DFT-LDA predicts that hexagonal SrNiO3 in P63/mmc (remark: doubtful: it includes the strain energy of another functional's geometry) has a ΔEf of -2.04 eV per atom.
SOGGA gives Cu₃Au₂ in C2/m a ΔEf of -0.04 eV per atom.
TPSS predicts that AlCo₃Rh₃Ta in Amm2 (remark: doubtful: it includes the strain energy of another functional's geometry) has a ΔEf of -0.28 eV per atom.
r2SCAN+D4 predicts that CsNaHgBi in R3m has a ΔEf of -0.31 eV per atom.
SCAN predicts that L10 PtFe has a ΔEf of -0.47 eV per atom. As measured, it has a formation enthalpy of -45.9 kJ/mol, or -0.238 eV per atom (give or take 0.02).
DFT-LDA predicts that Fe3B2 in P4/mbm (remark: doubtful: it includes the strain energy of another functional's geometry) has a ΔEf of -0.36 eV per atom.
PET-OMat-S (machine-learned potential) predicts that Al2HfVN4 in R3m has a ΔEf of -1.26 eV per atom.
rev-vdW-DF2 gives BiSnSbTe₄ in P2₁/m a ΔEf of -0.21 eV per atom.